{"formula": "HfTiO4 (hafnium titanate)", "sg": "P2_12_12", "measured": "HfTiO4 (orthorhombic alpha-PbO2 type, disordered, Pbcn): formation enthalpy = -2034 kJ/mol (powder, 298 K, oxide-melt solution calorimetry with tabulated oxide enthalpies)", "xc": "r2SCAN meta-GGA", "ΔEf [eV/atom]": -3.5}
{"formula": "Na6VO4(O2)2", "sg": "P2_1/m", "xc": "r2SCAN meta-GGA", "crystallographic density Dx [g/cm3]": 2.51, "signed distance to the hull of all other phases (positive above) [meV atom⁻¹]": 44, "cohesive energy per atom [eV/atom]": 3.95}
{"formula": "MgPtCl4", "sg": "Cmmm", "case": "(130) face", "xc": "r2SCAN meta-GGA", "surface energy σ [J m-2]": 0.0}
{"formula": "MgSnS2", "sg": "R-3m", "xc": "HSE06+D3", "theoretical smallest valence-to-conduction band separation at the same k-point [eV]": 1.38, "crystallographic density Dx [g/cm3]": 4.23}
{"formula": "Pd8GeS", "sg": "P-4", "xc": "r2SCAN+rVV10", "cell volume per atom [Å³/atom]": 15}
{"formula": "Cu2BeSnS4", "sg": "I-4", "case": "S vacancy", "xc": "the study of a defect in DD-RSH-CAM (with r2SCAN's lattice and size correction)", "DD-RSH-CAM acceptor ionisation energy of the defect, measured from the valence band edge [eV]": 2.29, "distance of the deepest anion-vacancy transition level from the closest band edge in DD-RSH-CAM [eV]": 0.26}
{"formula": "MgBe3Te4", "sg": "Pmn2_1", "case": "copper substituting for beryllium (Cu_Be)", "xc": "r2SCAN, against HSE06's band edges", "Cu acceptor level above the valence band maximum [eV]": 0.74, "distance of the deepest charge transition level from the closer band edge [eV]": 0.74}
{"formula": "cubic perovskite RbPaO3", "case": "(310) face", "xc": "r2SCAN meta-GGA", "surface energy σ [J m-2]": 1.0}
{"formula": "CsLi2AlAs2", "sg": "Ibam", "xc": "G0W0 from r2SCAN", "theoretical QP gap at the G0W0 level [eV]": 2.56}
{"formula": "Zr(BH4)2F2", "sg": "Fmm2", "case": "neutral boron vacancy (V_B)", "xc": "r2SCAN+rVV10", "total magnetic moment change ΔM upon vacancy formation [μB]": 1}
{"formula": "CsRbSn2I6", "sg": "Pmn2_1", "xc": "r2SCAN+rVV10", "ΔEf [eV/atom]": -1.0}
{"formula": "Be2PoTe", "sg": "I-42d", "xc": "HSE06 hybrid DFT", "theoretical band gap [eV]": 2.4}